r²SCAN run on tetragonal Au2 Mg1 Mn1 N2 Pt4 (I4/mmm) (remark: not the ground state) finished: density = 15.01 g/cm³, mean distance to the nearest neighbour = 2.205 Å, lattice constant a = 5.942 Å, lattice constant c = 8.028 Å, mean distance from the Pt site to its 2 nearest neighbours = 2.103 Å
r²SCAN run on Zr8Si3Ge (P422) finished: density = 6.272 g/cm³, mean distance to the nearest neighbour = 2.768 Å, lattice constant a = 6.645 Å, lattice constant c = 5.317 Å, mean distance from Si to its 10 nearest neighbours = 2.798 Å, mean distance from Ge to its 10 nearest neighbours = 2.813 Å
r²SCAN run on rhombohedral Fe1 K1 Lu2 Se6 (R3̄) finished: density = 5.402 g/cm³, mean distance to the nearest neighbour = 2.657 Å, lattice constant a = 7.461 Å, lattice constant c = 17.57 Å, mean distance from the Se site to its first shell of neighbours = 2.531 Å
r²SCAN run on trigonal Al3 In1 N6 Sc2 (P3m1) finished: density = 5.101 g/cm³, mean distance to the nearest neighbour = 2.129 Å, lattice constant a = 3.051 Å, lattice constant c = 14.93 Å, mean distance from the In site to its 6 nearest neighbours = 2.268 Å
r2SCAN+D3(BJ) run on trigonal S3 Se1 Sn1 Zr1 (P3m1) finished: density = 4.502 g/cm³, mean distance to the nearest neighbour = 2.593 Å, mean distance from Sn to its 6 nearest neighbours = 2.630 Å
r²SCAN run on ZrMoN2 (Amm2) finished: density = 8.021 g/cm³, mean distance to the nearest neighbour = 2.184 Å, lattice constant a = 2.969 Å, lattice constant b = 5.777 Å, lattice constant c = 10.39 Å, mean distance from the Zr site to its 6 nearest neighbours = 2.283 Å
r²SCAN run on orthorhombic Co2 Ga1 Y2 (Immm) finished: density = 6.696 g/cm³, mean distance to the nearest neighbour = 2.566 Å, lattice constant a = 4.066 Å, lattice constant b = 5.364 Å, lattice constant c = 8.311 Å, mean distance from the Co site to its 10 nearest neighbours = 2.783 Å; vs experiment: a = 4.105, b = 5.382, c = 8.457 Å (single-crystal and powder diffraction, on the paper's own axes)
PBEsol run on KTaF6 (R-3) finished: density = 2.936 g/cm³, mean distance to the nearest neighbour = 2.000 Å, lattice constant a = 6.439 Å, lattice constant c = 15.78 Å, mean distance from the K site to its 6 nearest neighbours = 2.646 Å
r²SCAN run on hexagonal Ge1 Ir2 Pb1 (P6̄m2) finished: density = 14.80 g/cm³, mean distance to the nearest neighbour = 2.620 Å, mean distance from Pb to its 6 nearest neighbours = 2.736 Å, mean distance from Ge to its 6 nearest neighbours = 2.581 Å
r²SCAN run on monoclinic Hf1 Mo1 Si4 Ti2 (Pm) finished: density = 6.652 g/cm³, mean distance to the nearest neighbour = 2.486 Å, lattice constant a = 5.018 Å, lattice constant b = 3.682 Å, lattice constant c = 6.519 Å, β of the conventional cell = 91.13 °
r²SCAN run on tetragonal F1 K1 Rb2 Te1 (P4/mmm) finished: density = 3.671 g/cm³, mean distance to the nearest neighbour = 2.937 Å, mean distance from Rb to its 2 nearest neighbours = 2.742 Å, mean distance from K to its 2 nearest neighbours = 2.682 Å
r2SCAN+D3(BJ) run on monoclinic Nb1 O4 W1 (Pm) finished: density = 7.970 g/cm³, mean distance to the nearest neighbour = 2.023 Å, mean distance from Nb to its 6 nearest neighbours = 2.074 Å, mean distance from W to its 6 nearest neighbours = 2.023 Å
r²SCAN run on LiGaSe2 (I-42d) finished: density = 4.173 g/cm³, mean distance to the nearest neighbour = 2.447 Å, lattice constant a = 5.872 Å, lattice constant c = 10.83 Å, mean distance from Li to its 4 nearest neighbours = 2.546 Å; vs experiment: a = 5.861, c = 10.728 Å (powder X-ray diffraction); LiGaSe2 (Pna21): density 4.24 g/cm³ (single crystal, calculated from X-ray cell)
r²SCAN run on hexagonal Mg1 N1 Y2 (P6₃/mmc) finished: density = 4.048 g/cm³, mean distance to the nearest neighbour = 2.687 Å, lattice constant a = 3.494 Å, lattice constant c = 16.77 Å, mean distance from the Y site to its 3 nearest neighbours = 2.418 Å
r²SCAN run on monoclinic Ge1 O7 Sc2 Si1 (Cm) finished: density = 3.817 g/cm³, mean distance to the nearest neighbour = 1.746 Å, lattice constant a = 6.527 Å, lattice constant b = 8.599 Å, lattice constant c = 4.809 Å, β of the conventional cell = 102.7 °
r²SCAN run on K5NaO2Po (P4/mmm) finished: density = 2.647 g/cm³, mean distance to the nearest neighbour = 2.650 Å, lattice constant a = 5.325 Å, lattice constant c = 10.17 Å, mean distance from the Na site to its 2 nearest neighbours = 2.171 Å
r²SCAN run on cubic Co4 Pt1 Sc1 (F4̄3m) finished: density = 10.18 g/cm³, mean distance to the nearest neighbour = 2.520 Å, lattice constant a = 6.771 Å, mean distance from the Pt site to its 16 nearest neighbours = 2.840 Å
PBEsol run on HgHfF6 (R-3) finished: density = 5.537 g/cm³, mean distance to the nearest neighbour = 2.036 Å
r²SCAN run on orthorhombic Cd1 Mg2 Se1 Te3 Zn1 (Amm2) finished: density = 4.607 g/cm³, mean distance to the nearest neighbour = 2.670 Å, lattice constant a = 4.432 Å, lattice constant b = 8.945 Å, lattice constant c = 12.51 Å, mean distance from the Cd site to its 4 nearest neighbours = 2.784 Å
r²SCAN run on Heusler TiRu₂Sn (Fm3̄m) finished: density = 9.985 g/cm³, mean distance to the nearest neighbour = 2.711 Å, lattice constant a = 6.260 Å, mean distance from the Ti site to its 8 nearest neighbours = 2.711 Å
HSE06 run on Ga4AlN5 (I-4) finished: density = 5.589 g/cm³, mean distance to the nearest neighbour = 1.916 Å, lattice constant a = 7.068 Å, lattice constant c = 4.471 Å, mean distance from the N site to its 4 nearest neighbours = 1.936 Å
r²SCAN run on orthorhombic Ba2 Ca2 Cd1 S6 Zn1 (Amm2) finished: density = 3.953 g/cm³, mean distance to the nearest neighbour = 2.613 Å, lattice constant a = 10.63 Å, lattice constant b = 4.147 Å, lattice constant c = 13.81 Å, mean distance from Zn to its 4 nearest neighbours = 2.391 Å
r²SCAN run on triclinic Br1 I5 In1 Na2 Sb1 (P1) finished: density = 4.146 g/cm³, mean distance to the nearest neighbour = 3.032 Å, lattice constant a = 7.831 Å, lattice constant b = 7.883 Å, lattice constant c = 8.562 Å, mean distance from I to its 4 nearest neighbours = 3.242 Å
HSE06 run on tetragonal Ba2 Ge1 O6 Zr1 (P4/mmm) finished: density = 6.638 g/cm³, mean distance to the nearest neighbour = 2.132 Å, lattice constant a = 4.103 Å, lattice constant c = 7.942 Å, mean distance from the Ge site to its 6 nearest neighbours = 1.980 Å
r²SCAN run on tetragonal Cu4 La1 Zn2 (I4/mmm) finished: density = 8.113 g/cm³, mean distance to the nearest neighbour = 2.536 Å, lattice constant a = 6.487 Å, lattice constant c = 5.095 Å, mean distance from the Cu site to its 11 nearest neighbours = 2.747 Å
r²SCAN run on orthorhombic Hg1 Se1 Sn3 Te3 (Amm2) finished: density = 6.705 g/cm³, mean distance to the nearest neighbour = 2.892 Å, lattice constant a = 4.461 Å, lattice constant b = 12.01 Å, lattice constant c = 9.418 Å, mean distance from the Sn site to its first shell of neighbours = 3.132 Å
r²SCAN run on tetragonal Ni1 Ru1 Zr4 (I422) finished: density = 7.512 g/cm³, mean distance to the nearest neighbour = 2.761 Å, lattice constant a = 6.419 Å, lattice constant c = 5.630 Å, mean distance from the Ru site to its 10 nearest neighbours = 2.772 Å
r²SCAN run on trigonal Cd2 In1 Pt9 (P3̄m1) finished: density = 18.02 g/cm³, mean distance to the nearest neighbour = 2.826 Å, lattice constant a = 5.669 Å, lattice constant c = 6.940 Å, mean distance from In to its 12 nearest neighbours = 2.829 Å, mean distance from Cd to its 12 nearest neighbours = 2.837 Å
r²SCAN run on BaRhZn2 (R-3m) finished: density = 6.564 g/cm³, mean distance to the nearest neighbour = 2.737 Å, lattice constant a = 4.352 Å, lattice constant c = 17.17 Å, mean distance from the Zn site to its 6 nearest neighbours = 2.605 Å
r²SCAN run on monoclinic Al1 I6 In1 Na4 (C2/m) finished: density = 3.819 g/cm³, mean distance to the nearest neighbour = 3.229 Å, lattice constant a = 8.089 Å, lattice constant b = 14.09 Å, lattice constant c = 8.085 Å, β of the conventional cell = 110.1 °
r²SCAN run on Ni3CuSi2 (P6/mmm) finished: density = 6.457 g/cm³, mean distance to the nearest neighbour = 2.338 Å, lattice constant a = 4.891 Å, lattice constant c = 3.672 Å, mean distance from the Cu site to its 6 nearest neighbours = 2.445 Å
HSE06 run on triclinic As5 Ba3 N8 O6 P1 (P1) finished: density = 5.054 g/cm³, mean distance to the nearest neighbour = 1.827 Å, lattice constant a = 6.539 Å, lattice constant b = 7.670 Å, lattice constant c = 7.726 Å, mean distance from P to its 4 nearest neighbours = 1.616 Å